| Formula | Symmetry | System | measured | Method | Remark | Result |
|---|---|---|---|---|---|---|
| Ca3MnN3 | Cmcm, No. 63 | - | - | r2SCAN and HSE06 | - | highest polar longitudinal frequency 810 cm-1 |
| BiGaTe | Pm, No. 6 | 600 K | - | r2SCAN+rVV10 | - | median speed (heat carriers along the best direction) 1.1 km/s; median lifetime (heat carriers along the best direction) 11 ps |
| MgGeN2 | I-42d | holes | - | r2SCAN with spin–orbit coupling | - | Seebeck coefficient at 600 K (doping 1e+18 per cm³) 776 μV/K; Seebeck coefficient at 600 K (doping 1e+19 per cm³) 578 μV/K; Seebeck coefficient at 600 K (doping 1e+20 per cm³) 384 μV/K; Seebeck coefficient at 600 K (doping 1e+21 per cm³) 208 μV/K |
| BaCu2O3 | Cmmm, No. 65 | - | - | r2SCAN | - | highest phonon frequency 660 cm-1; highest longitudinal phonon frequency at gamma 660 cm-1; mean phonon frequency 272 cm-1; Debye temperature of the mean phonon frequency 521 K; widest phonon gap 0 cm-1; zero point energy 50.5 meV/atom |
| Sr2MnAs2 | Ibam, No. 72 | - | - | r2SCAN+rVV10 and PBEsol+U | - | highest polar longitudinal frequency 237 cm-1 |
| LaCuTe2 | P21/c | - | - | r2SCAN+rVV10 | - | rms displacement at 298 K (Te, a) 0.104 Å; rms displacement at 298 K (Te, b) 0.093 Å; rms displacement at 298 K (Te, c) 0.098 Å |
| YTiO3 | Cc, No. 9 | 600 K | - | r2SCAN+U | - | cubic forces at classical thermal displacements percent of harmonic 22; four phonon percent of heat carrying phonons scattering 8; tunnelling percent of conductivity 30 |
| K2Zn2Be2Si3O11 | Imma, No. 74 | 600 K | - | r2SCAN | - | frequency below which heat is carried in 100 nm grains (50%) 65 cm-1; frequency below which heat is carried in 100 nm grains (90%) 459 cm-1 |
| Ba3In2As4 | C2/c, No. 15 | - | - | r2SCAN+rVV10 | - | rms displacement along one axis at 0 K (Ba) 0.043 Å; rms displacement along one axis at 0 K (In) 0.040 Å; rms displacement along one axis at 0 K (As) 0.045 Å |
| BiMgO3 | R3, No. 146 | - | - | r2SCAN with spin–orbit coupling | The undoped crystal's own electrons and holes change the coefficient by 10 μV/K or more up to 10¹⁸ per cm³ at 900 K, and the second set's often at heavier doping and lower temperature too. Those values hang on the gap, and on giving electrons and holes the same relaxation time. r2SCAN usually makes a gap too narrow. HSE06 gives these bands a gap of 1.97 eV | undoped conductivity over relaxation time (900 K) 0.0047 ×10¹⁸ per Ω m s |
| AuAsSe | Pca21, No. 29 | 600 K | - | r2SCAN+rVV10 | - | lattice thermal conductivity (a) 0.65 W/(m K); lattice thermal conductivity (b) 5.5 W/(m K); lattice thermal conductivity (c) 4.6 W/(m K) |
| cubic double perovskite Ba2YBiO6 | - | electrons | - | r2SCAN with spin–orbit coupling | - | Seebeck coefficient at 300 K (doping 1e+18 per cm³) -512 μV/K; Seebeck coefficient at 300 K (doping 1e+19 per cm³) -317 μV/K; Seebeck coefficient at 300 K (doping 1e+20 per cm³) -142 μV/K; Seebeck coefficient at 300 K (doping 1e+21 per cm³) -39 μV/K |
| Y3InO6 | R-3 | - | - | r2SCAN | - | mean on site force constant (Y) 250 N/m; mean on site force constant (In) 273 N/m; mean on site force constant (O) 167 N/m |
| CaV2O(PO4)2 | Pnma | at 300 K | - | r2SCAN+U | - | lattice thermal conductivity (a) 2.2 W/(m K); lattice thermal conductivity (b) 2.7 W/(m K); lattice thermal conductivity (c) 1.4 W/(m K) |
| Sn3GeO5 | P21, No. 4 | holes | - | r2SCAN with spin–orbit coupling | - | highest power factor over relaxation time (300 K) 4.0 ×10¹⁰ W/(m K² s); highest power factor over relaxation time (600 K) 13 ×10¹⁰ W/(m K² s); highest power factor over relaxation time (900 K) 21 ×10¹⁰ W/(m K² s) |
| rubidium tetraperoxoniobate | I-42m, No. 121 | - | - | r2SCAN | - | largest clamped film e31f 0.47 C/m²; largest harvesting figure 2.4 GPa |
| CuMoO3F2 | P21/m | at 300 K | - | r2SCAN | - | lattice thermal conductivity within one 100 nm grain (a) 3.3 W/(m K); lattice thermal conductivity within one 100 nm grain (b) 2.0 W/(m K); lattice thermal conductivity within one 100 nm grain (c) 3.5 W/(m K) |
| thallium lead iodide | Cmcm, No. 63 | - | volume 40.81 Å³/atom (diffraction) | r2SCAN+rVV10 | - | volume 40.6 Å³/atom |
| ZrIrBi | F-43m, No. 216 | 300 K | - | r2SCAN | - | cubic forces at classical thermal displacements percent of harmonic 13; four phonon percent of heat carrying phonons scattering 4; tunnelling percent of conductivity 0.00 |
| LaBiO3 | Pnma, No. 62 | 600 K | - | r2SCAN | - | lattice thermal conductivity 1.9 W/(m K); isotopically pure lattice thermal conductivity 1.9 W/(m K); lattice thermal conductivity in 100 nm grains 1.7 W/(m K); lattice thermal diffusivity 0.83 mm²/s; isochoric heat capacity 2.32 MJ/(m³ K); heat capacity weighted anharmonic linewidth percent of frequency 6.2 |
| ZnPtTeO6 | P-31c, No. 163 | 300 K | - | r2SCAN | - | median free path (heat carriers) 45 nm; median speed (heat carriers) 2.9 km/s; median lifetime (heat carriers) 15 ps |
| Mg2TeS | I-42d | - | - | r2SCAN | - | band gap's slope at 300 K (by thermal expansion) -0.05 meV/K; band gap's zero point shift (by thermal expansion) -26 meV; band gap's shift at 300 K (by thermal expansion) -28 meV |
| La2GaSbO7 | Imma, No. 74 | - | - | r2SCAN | - | strongest infrared line 368 cm-1; strongest infrared line's intensity 1764 km/mol; total infrared intensity 9169 km/mol; highest polar longitudinal frequency 687 cm-1 |
| Sr2ScTaO6 | C2/m, No. 12 | - | - | r2SCAN | - | electron Frohlich coupling 2.52; electron polaron binding 195 meV; electron polaron mass 1.3 m_e; mean longitudinal polar phonon 74 meV |
| Mg3MoO6 | R3, No. 146 | - | - | r2SCAN | - | Frohlich binding (hole) 318 meV; Frohlich binding (electron) 319 meV |
| Zn2MnSbO6 | P1, No. 1 | 300 K | - | r2SCAN+U | - | cubic forces at classical thermal displacements percent of harmonic 15; four phonon percent of heat carrying phonons scattering 9; tunnelling percent of conductivity 7 |
| PdPt3S8 | R-3m | - | - | r2SCAN+rVV10 and r2SCAN | - | strongest infrared line 317 cm-1; strongest infrared line's intensity 1193 km/mol; total infrared intensity 1469 km/mol; highest polar longitudinal frequency 333 cm-1 |
| orthorhombic tungsten semicarbide | - | - | - | r2SCAN | - | rms displacement along one axis at 298 K (W) 0.052 Å; rms displacement along one axis at 298 K (C) 0.059 Å |
| BaAg2SnSeS3 | P1 | - | - | r2SCAN with spin–orbit coupling | The undoped crystal's own electrons and holes change the coefficient by 10 μV/K or more up to 10¹⁸ per cm³ at 900 K, and the second set's often at heavier doping and lower temperature too. Those values hang on the gap, and on giving electrons and holes the same relaxation time. r2SCAN usually makes a gap too narrow. HSE06 gives these bands a gap of 1.21 eV | undoped Seebeck coefficient (best conducting, 600 K) -173 μV/K; undoped Seebeck coefficient (best conducting, 900 K) -103 μV/K; undoped Seebeck coefficient (second, 600 K) 3 μV/K; undoped Seebeck coefficient (second, 900 K) 42 μV/K; undoped Seebeck coefficient (third, 600 K) -164 μV/K; undoped Seebeck coefficient (third, 900 K) -104 μV/K |
| half-Heusler HoNiSb | - | 300 K | - | r2SCAN | - | cubic forces at classical thermal displacements percent of harmonic 14; four phonon percent of heat carrying phonons scattering 7; tunnelling percent of conductivity 1 |
| BaLaAgTe2S | Cmcm | - | - | r2SCAN with spin–orbit coupling | - | undoped carriers of each sign (600 K) 4.9e+14 per cm³; undoped carriers of each sign (900 K) 4.9e+16 per cm³ |
| Y2NiTiO6 | P21/c, No. 14 | - | - | r2SCAN+U and HSE06 | - | strongest infrared line 373 cm-1; strongest infrared line's intensity 1553 km/mol; total infrared intensity 10865 km/mol; highest polar longitudinal frequency 716 cm-1 |